First-principles data

| crystal | symmetry | case | theory | result | experiment |
|---|---|---|---|---|---|
| Ga6MnRu | Cmmm | - | r²SCAN | modulus of rigidity (G) 67 GPa; modulus of elasticity 166 GPa | - |
| NiO6Y3 | P2_1/c | - | r2SCAN+U | volume 12.5 A^3/atom | - |
| AgF4Li | C2/m | (11-1) surface plane | r²SCAN | E_surf 0.20 J/m^2 | - |
| In2S5Sn2 | C2/m | - | r2SCAN+rVV10 | formation enthalpy -0.59 eV/atom | - |
| Fe3Rh4 | C2/m | - | r²SCAN | ρ 10.17 g/cm³; energy relative to the most stable decomposition products 104 meV atom⁻¹; cohesive energy of the solid 5.21 eV/atom; N(E_F) 0.55 per eV per atom | - |
| Ni2Pd3 | P4/nmm | - | PBEsol+DMFT at 600 K with a fixed double counting | proportion of states on the magnetic ions at the poorer edge of the DMFT band gap, defined as 0 if the gap is absent or set by a broad band 0.00 % | - |
| zinc metasilicate ilmenite | - | - | HSE06 | calculated VBM–CBM gap 5.94 eV | - |
| Ca6La4Fe4Nb4As3PN12S2 | Amm2 | - | GGA-PBEsol | formation enthalpy -1.26 eV/atom | - |
| Ge2IrO6 | P-3m1 | - | r²SCAN | formation enthalpy -1.26 eV/atom | - |
| O6PtTi2 | P2_1/c | - | r²SCAN | volume 10.4 A^3/atom | - |
| Mo3C2H | P6_3/mmc | compare: mixture | BEEF-vdW | E_f (BEEF-vdW) -0.045 eV/atom; formation energy uncertainty from the BEEF-vdW ensemble 0.117 eV/atom; ensemble uncertainty of the reaction energy for formation from the competing phases 29 meV atom⁻¹; fraction of the ensemble in which it is lower in energy than the mixture of competing phases 0.00 % | - |
| Cu2FeIn2MnO8 | P2_1/m | - | r2SCAN+U | modulus of rigidity (G) 53 GPa; modulus of elasticity 143 GPa | - |
| Ag2Ca2O5Si | C2 | spin polarisation off | r²SCAN | ρ 4.34 g/cm³; cohesive energy of the solid 5.22 eV/atom | - |
| Fe2LaSi2 | I4/mmm | double counting: fixed, bands: r2scan, kelvin: 600 | r2SCAN+DMFT at 600 K with a fixed double counting | proportion of states on the magnetic ions at the poorer edge of the DMFT band gap, defined as 0 if the gap is absent or set by a broad band 0.00 % | - |
| ZrTiO4 | C2 | - | r2SCAN+U | formation enthalpy -3.52 eV/atom | ZrTiO4 (orthorhombic alpha-PbO2 type, disordered, Pbcn): formation enthalpy = -2015 kJ/mol (powder, 298 K, oxide-melt solution calorimetry with tabulated oxide enthalpies) |
| MoO4P | Cmcm | - | r²SCAN | ρ 4.57 g/cm³; energy relative to the most stable decomposition products 19 meV atom⁻¹; cohesive energy of the solid 5.53 eV/atom | - |
| GaN3Zn3 | P2/m | - | r²SCAN | bulk elastic modulus 159 GPa | - |
| Ca2Y2O5 | P21/m | - | r²SCAN | formation enthalpy -3.52 eV/atom | - |
| GaMn6Nb6Si4Zn | C2/m | - | r²SCAN | calculated VBM–CBM gap 0.00 eV | - |
| Fe4Ir6Sn8Ta7Ti | Pmm2 | - | r²SCAN | largest local moment 2.27 μB; saturation magnetization 0.00 T; magnitude of the spin polarisation P at the Fermi energy 18 %; energy gain of the FM state over the most stable alternative spin configuration -96 meV per magnetic atom | - |
| nickel oxide | P6_3/mmc | (21-30) surface plane | r2SCAN+U | E_surf 1.79 J/m^2 | - |
| La5Rh3Se2 | R-3m | - | r²SCAN | formation enthalpy -1.32 eV/atom | - |
| Sb2SiS6 | C2/c | - | r2SCAN+rVV10 | calculated VBM–CBM gap 1.85 eV | - |
| Cu3GaO6 | Pna2_1 | - | r²SCAN | largest local moment 0.94 μB; saturation magnetization 0.24 T | - |
| GaLiSe4Si | I-4 | (301) surface plane | r²SCAN | E_surf 0.45 J/m^2 | - |
| anti-CdI2-type dititanium oxide | - | - | r²SCAN | ρ 5.11 g/cm³; energy relative to the most stable decomposition products 6 meV atom⁻¹; cohesive energy of the solid 6.05 eV/atom; N(E_F) 0.31 per eV per atom | density = 5 g/cm³ (hexagonal, X-ray density) |
| GeMn2 | Fm-3m | - | r²SCAN | volume 17.7 A^3/atom | - |
| Y2NiSnSe6 | P21/c | - | r2SCAN+rVV10 | ρ 6.33 g/cm³; energy relative to the most stable decomposition products 97 meV atom⁻¹; cohesive energy of the solid 4.54 eV/atom | - |
| Ac2CuFeO6 | R-3 | - | r2SCAN+U | largest local moment 3.73 μB; saturation magnetization 0.28 T; energy gain of the FM state over the most stable alternative spin configuration 129 meV per magnetic atom | - |
| TcW4 | P4_2/mmc | (111) surface plane | r²SCAN | E_surf 3.70 J/m^2 | - |
| perovskite KNiF3 | Pm-3m | - | HSE06 | calculated smallest valence-to-conduction band separation at the same k-point 6.19 eV; ρ 3.93 g/cm³ | band gap = 6.2 eV (cubic perovskite, approximate value), density = 3.99 g/cm³ (perovskite) |
| O5Pd2SiZn | P2/c | - | r²SCAN | ρ 5.58 g/cm³; energy relative to the most stable decomposition products 74 meV atom⁻¹; cohesive energy of the solid 4.74 eV/atom; N(E_F) 0.02 per eV per atom | - |